In<sub>4</sub>GaP<sub>3</sub>Bi<sub>2</sub> [Imm2, No. 44] by r2SCAN → formation energy from the elements -0.18 eV/atom
YHBr<sub>2</sub> [P6<sub>3</sub>/mmc, No. 194], -2.4% biaxial strain in the (0001) plane by r2SCAN+D3(BJ) (remark: without LO-TO splitting) → highest-frequency Γ mode without LO–TO splitting 1236 1/cm
ZrNb2TaS8 [P3m1] by rVV10 (remark: without LO-TO splitting) → highest-frequency Γ mode without LO–TO splitting 376 1/cm
KTaO<sub>3</sub> [Pm-3m, No. 221], +0.5% uniaxial strain along [110] by PBEsol → mean atomic volume 12.7 Å3/atom; vs expt.: unstrained KTaO3 (Pm-3m): volume = 12.69 Å³/atom (298 K, diffraction)
Ti4NbCu3 [P4/mmm] by LDA → electronic density of states near the Fermi level (within about 0.2 eV) 1.372 states/eV per atom, spin polarisation near the Fermi level -0.75 %, highest spin moment of any atom 0.437 μB
YAlO<sub>3</sub> [R32, No. 155] by PET-OMAD-S (machine-learned potential) → mean atomic volume 11.3 Å3/atom; vs expt.: YAlO3 (P63/mmc): volume = 12.34 Å³/atom (diffraction)
SrPt<sub>2</sub> [Fd-3m, No. 227] by r2SCAN → mean atomic volume 20.0 Å3/atom
RbKHgSe [I-4m2, No. 119] by PBEsol+D3 → theoretical VBM–CBM gap 1.82 eV
chalcopyrite ZnGeAs<sub>2</sub>, +3.6% biaxial strain in the (001) plane by LDA (remark: without LO-TO splitting) → highest-frequency Γ mode without LO–TO splitting 265 1/cm; vs expt.: unstrained ZnGeAs2 (I-42d): highest zone-centre phonon = 276 cm⁻¹ (room-temperature micro-Raman)
ordered Mg<sub>0.2</sub>Cd<sub>0.8</sub>Te [R3m, No. 160], +1.5% uniaxial strain along [1-100] by r2SCAN+rVV10 → mean atomic volume 34.5 Å3/atom
WAlS4 [Cmmm] by HSE06 → mean atomic volume 18.9 Å3/atom
Mo<sub>2</sub>ReSSe<sub>5</sub> [Cm, No. 8], -2.4% biaxial strain in the (001) plane, other dimensions held by rVV10 (remark: without LO-TO splitting) → highest-frequency Γ mode without LO–TO splitting 365 1/cm
Sb<sub>4</sub>AlNAs<sub>4</sub> [I-4, No. 82] by r2SCAN+rVV10 → electronic density of states near the Fermi level (within about 0.2 eV) 0.074 states/eV per atom
BaY<sub>3</sub>Pd [Pm-3m, No. 221] by PET-OMAD-S (machine-learned potential) → polycrystalline P-wave velocity 3.842 km s⁻¹, transverse acoustic velocity v<sub>T</sub> in polycrystalline form 2.133 km s⁻¹, θ<sub>D</sub> from the mean sound velocity 219.2 K
MgY<sub>2</sub>Ag [Fm-3m, No. 225] by LDA → bulk modulus B 63 GPa
LiAgAl<sub>2</sub>Te<sub>4</sub> [I-4, No. 82] by HSE06 → theoretical VBM–CBM gap 2.72 eV
LaYBiSe [Cm, No. 8] by HSE06 → theoretical VBM–CBM gap 0.00 eV
BN [Fmm2, No. 42], +4.5% shear strain between [100] and [010] by vdW-DF3-opt2 → strain energy 0.674 meV/atom, shearing stress 0.538 GPa
La<sub>2</sub>Mn<sub>2</sub>O<sub>3</sub>Te<sub>2</sub> [I4/mmm, No. 139], -0.8% biaxial strain in the (100) plane by HSE06 → unit-cell edge length c 20.61 Å, ρ 6.396 g/cc, average nearest-neighbor distance ⟨d<sub>NN</sub>⟩ 2.410 Å, minimum first-shell coordination distance d<sub>min</sub> of La 2.380 Å, d<sub>max</sub> from La to its first coordination shell 2.401 Å, out-of-plane strain normal to (100) 0.588 %
SrCd<sub>4</sub> [I4/mmm, No. 139], on the lattice of SrIn4 by rev-vdW-DF2 → theoretical VBM–CBM gap 0.00 eV
Y<sub>6</sub>Ge<sub>3</sub>Se<sub>2</sub>S [C2/m, No. 12], -0.75% biaxial strain in the (001) plane by HSE06 → electronic density of states near the Fermi level (within about 0.4 eV) 0.175 states/eV per atom, strain energy 1.252 meV/atom, mean biaxial stress (tension positive) -1.046 GPa
2H-CrS<sub>2</sub>, +3.6% shear strain between [11-20] and [0001] by HSE06+D3 (remark: without LO-TO splitting) → highest-frequency Γ mode without LO–TO splitting 555 1/cm
TaNbW<sub>8</sub>Mo<sub>2</sub> [Cm, No. 8] by HSE06 → theoretical VBM–CBM gap 0.00 eV
NiPt2Cu2Ga [P2/m] by LDA (remark: doubtful: it includes the strain energy of another functional's geometry) → formation energy referenced to the Cmmm phases of Ni<sub>3</sub>Cu<sub>2</sub>Ga and Pt<sub>3</sub>Cu<sub>2</sub>Ga -11.77 meV/atom